Simulation summary

## GaYN2 (P-4m2)
GW (G0W0@PBE) results
calculated VBM–CBM gap: 1.24 eV

## CuAu-ordered GaAlN2 (P-4m2), +1% biaxial strain in the (001) plane, other dimensions held
GW (G0W0@PBE) results
calculated VBM–CBM gap: 4.13 eV

## Cu (Fm-3m)
MS2 results
calculated VBM–CBM gap: 0.00 eV
measured: band gap 0 eV (a metal, no gap)

## cuprite (Cu2O)
HSE06 results
calculated VBM–CBM gap: 1.76 eV
measured: band gap 2.17 eV (cubic, 298 K)

## TiPdGe (F-43m)
HSE06 results
calculated VBM–CBM gap: 1.01 eV

## HfGeO4 (I41md)
HSE06@PBE results
calculated VBM–CBM gap: 3.72 eV

## cubic InP (F-43m), +2% [111] uniaxial strain
LAK results
calculated VBM–CBM gap: 1.20 eV
measured: unstrained InP (cubic (-43m), F-43m): band gap 1.35 eV

## B4PN3 (P-43m)
PBE results
calculated VBM–CBM gap: 1.71 eV

## NaH (Fm-3m), at 6 GPa
PBE0@PBE results
calculated VBM–CBM gap: 5.92 eV

## spinel Mg2SiO4, at a pressure of 7.5 GPa
BLYP results
calculated VBM–CBM gap: 5.70 eV
measured: Mg2SiO4 (forsterite, Pnma) at ambient pressure: optical gap 7.5 eV (single crystal, onset of absorption, possibly excitonic, band gap may be higher, optical transmission)

## In5Sn (R32)
PBE+rVV10L results
calculated VBM–CBM gap: 0.00 eV

## HgF2 (Fm-3m)
GW (G0W0@PBE) results
calculated VBM–CBM gap: 2.55 eV

## cubic CdS (F-43m), +0.75% (110) biaxial strain
HSE06@PBE results
calculated VBM–CBM gap: 1.98 eV
measured: unstrained CdS (sphalerite, F-43m): band gap 2.42 eV (298 K)

## 3C-SiC, ε = -2.4% along [110], all other strain components zero
GFN1-xTB (tight binding) results
calculated VBM–CBM gap: 1.80 eV
measured: unstrained SiC (β (cubic, diamond-type), F-43m): band gap 2.2 eV

## LiCd2P2 (I4/mmm)
LDA results
calculated VBM–CBM gap: 0.00 eV

## 2H-SnS2 (P-3m1), +1% (0001) biaxial strain
LDA results
calculated VBM–CBM gap: 0.92 eV
measured: unstrained SnS2 (hexagonal, P-3m1): band gap 2.3 eV

## RuIrAgMo (P3m1), on the lattice of RuIrAgCu
PBEsol results
calculated VBM–CBM gap: 0.00 eV

## wurtzite GaN, +0.8% (11-20) biaxial strain
HSE06@PBE results
calculated VBM–CBM gap: 3.04 eV
measured: unstrained GaN (wurtzite, P63mc): band gap 3.51 eV (2 K)

## HfSiC2 (P-4m2)
SCAN results
calculated VBM–CBM gap: 0.00 eV

## antifluorite Na2Se
PBEsol results
calculated VBM–CBM gap: 2.01 eV

## carobbiite (KF), +2% (001) biaxial strain
PBE0@PBE results
calculated VBM–CBM gap: 9.00 eV
measured: unstrained KF (Fm-3m): band gap 10.8 eV

## rhombohedral Al4C3
GW (G0W0@PBE) results
calculated VBM–CBM gap: 2.10 eV
measured: band gap 2.0 eV (approximate value)

## wurtzite AlN (P63mc), -1% biaxial strain in the (0001) plane
HSE06 results
calculated VBM–CBM gap: 5.70 eV
measured: unstrained AlN (wurtzite, P63mc): band gap 6.2 eV (300 K, direct)

## Sr2Sn (Pnma)
PBEsol+D3(BJ) results
remark: doubtful: the gap is so narrow that the bands may be crossed or inverted
calculated VBM–CBM gap: 0.09 eV

## rock-salt ScN
PW91 results
calculated VBM–CBM gap: 0.00 eV
measured: band gap 0.9 eV

## delafossite CuInO2 (R-3m), at a pressure of 1.5 GPa
HSEsol results
calculated VBM–CBM gap: 1.77 eV

## CaCN2 (C2/m)
GLLB-SC results
calculated VBM–CBM gap: 6.69 eV

## ScGaN2 (P3m1)
PBEsol results
calculated VBM–CBM gap: 2.15 eV

## KScTe2 (R-3m)
HSE06 results
calculated VBM–CBM gap: 1.53 eV

## Cs2PbCl6 (Fm-3m), +1.2% (001) biaxial strain
PBEsol+D3(BJ) results
calculated VBM–CBM gap: 1.27 eV

## Pd2AgSn (P-6m2)
r2SCAN+rVV10+SOC results
calculated VBM–CBM gap: 0.00 eV

## W2Si3 (I4/mmm), same cell size and shape as W2Al3
LAK results
calculated VBM–CBM gap: 0.00 eV